Simulation summary

3R-MoS2 (R3m), sheet, 4 layers
functional: PBE+D3(BJ)
energy of cleavage: 0.55 J m⁻²

tetragonal Ga2AsN (P-4m2)
functional: r²SCAN+D4
Debye temperature Θ_D from the average sound velocity: 432.6 K

hexagonal tungsten mononitride (11-20) (P-6m2), 8.6 Å film
functional: GGA-PBE
density of states within about 0.2 eV of the Fermi energy: 0.517 states/eV per atom

ZnO (zinc oxide), thin (10-10)-oriented layer, about 11 Å thick, with Mn for the outermost Zn
functional: GGA-PBE
net magnetic moment μ: 0.62 μB per atom

CoNiSi2, thin (110)-oriented layer, about 9 Å thick ({110} on the underlying tetragonal axes), with Fe for the outermost Co
functional: GGA-PBE
density of states within about 0.2 eV of the Fermi energy: 0.719 states/eV per atom
spin polarization P close to the Fermi level: -32.32 %
maximum atom-resolved spin moment: 1.360 Bohr magnetons

monoclinic Al5GaNP2As3 (Cm), neutral native Ga interstitial, 36-atom cell
functional: LDA
computed largest E_g near the Fermi energy: 0.277 eV
computed highest occupied to lowest unoccupied eigenvalue gap: 0.000 eV

monoclinic ordered Sn0.1875Si0.125Ge0.6875 (Pm)
functional: LDA
E_mix (ref. Sn5Ge11 and Si5Ge11, both Pm): 13.38 meV per atom

orthorhombic ordered InTe0.5S0.5 (1 1 0) (Pmn21), 7.8 Å film
functional: PBE0@PBE
conduction band minimum below the vacuum level: 4.18 eV

zinc-blende GaP (F-43m)
functional: PBEsol+D3(BJ)
volume: 19.9 Å3/atom
observed: volume = 20.24 Å³/atom (diffraction)

orthorhombic Ga2AlAs3 (0 1 0) (Imm2), 6.0 Å film
functional: MS2
remark: doubtful: it includes the strain energy of another functional's geometry
surface energy σ: 0.76 J m⁻²

monoclinic InGa3AsPSb2 (0 1 0) (Cm), 4.2 Å film
functional: r²SCAN
conduction band minimum below the vacuum level: 3.67 eV

Hf3ZrS8 (P-3m1), sheet, 1 layer
functional: WC
m_h* (harmonic average over directions): 0.242 m_e